First-principles data

Q: What does PBEsol give for TaNbP2 (space group Imm2) (remark: without LO-TO splitting)?
A: The top zone-centre optical mode is 400 cm^-1.

Q: What does MACE-MPA-0 (machine-learned potential) give for Ni6TaGeSi (space group P-6) (remark: without LO-TO splitting)?
A: The top zone-centre optical mode is 317 cm^-1.

Q: What does rigid-ion Morse (force field) give for alpha-PbO2-type SnO₂ (space group Pbcn) (remark: without LO-TO splitting)?
A: The top zone-centre optical mode is 824 cm^-1.
As measured, SnO2 (rutile, P42/mnm) has a highest zone-centre phonon of 776 cm⁻¹ (B2g Raman).

Q: What does PBEsol give for GaAl₂P₂Sb (space group Imm2) (remark: without LO-TO splitting)?
A: The top zone-centre optical mode is 413 cm^-1.

Q: What does r2SCAN+D3(BJ)-ATM give for Li₄AsH (space group I4₁/a) (-0.75% axial strain in the [001] direction) (remark: without LO-TO splitting)?
A: The top zone-centre optical mode is 964 cm^-1.

Q: What does LDA give for wurtzite AlAs (space group P6₃mc) (+1.5% shear deformation between [0001] and [112̄0]) (remark: without LO-TO splitting)?
A: The top zone-centre optical mode is 363 cm^-1.
In experiments on unstrained AlAs (zinc blende, F-43m), the highest zone-centre phonon is 363 cm⁻¹ (Raman).

Task: estimate the PET-MAD-S 1.6 (machine-learned potential) result for CdHgS₂ (space group P3m1) (-2% axial strain in the [0001] direction) (remark: without LO-TO splitting).
Answer: top zone-centre optical mode 288 cm^-1

Task: estimate the MACE-MPA-0 (machine-learned potential) result for AgLiTaNbO₆ (space group R3) (remark: without LO-TO splitting).
Answer: top zone-centre optical mode 865 cm^-1

Q: What does PBE+D3(BJ) give for 1T-NiTe2 (space group P-3m1) (-1% biaxial strain in the (0001) plane) (remark: without LO-TO splitting)?
A: The top zone-centre optical mode is 226 cm^-1.

Task: estimate the PBEsol result for β1-PdZn (+0.8% axial strain in the [001] direction) (remark: without LO-TO splitting).
Answer: top zone-centre optical mode 215 cm^-1

Q: What does PET-MAD-S 1.6 (machine-learned potential) give for double perovskite Cs₂AgInBr₆ (1.5 GPa) (remark: without LO-TO splitting)?
A: The top zone-centre optical mode is 188 cm^-1.

Q: What does r2SCAN give for a two-dimensional crystal of Cu₂WS₄ (biaxially strained in plane by +4%) (remark: without LO-TO splitting)?
A: The top zone-centre optical mode is 458 cm^-1.

Task: estimate the PBEsol result for TaSiC₂ (space group P3m1) (remark: without LO-TO splitting).
Answer: top zone-centre optical mode 820 cm^-1

Q: What does PBEsol give for hexagonal CrSi₂ (remark: without LO-TO splitting)?
A: The top zone-centre optical mode is 483 cm^-1.
Measurements on it find a highest zone-centre phonon of 456 cm⁻¹ (single crystal, 295 K, circularly polarised Raman).

Task: estimate the PBE result for chalcopyrite AgInSe₂ (remark: without LO-TO splitting).
Answer: top zone-centre optical mode 192 cm^-1
Experimentally, AgInSe2 (I-42d) has a highest zone-centre phonon of 219 cm⁻¹ (single crystal, polarised far-infrared reflectivity at room temperature).

Q: What does MACE-MPA-0 (machine-learned potential) give for Ca₂SnTiO₆ (space group P4/mmm) (remark: without LO-TO splitting)?
A: The top zone-centre optical mode is 792 cm^-1.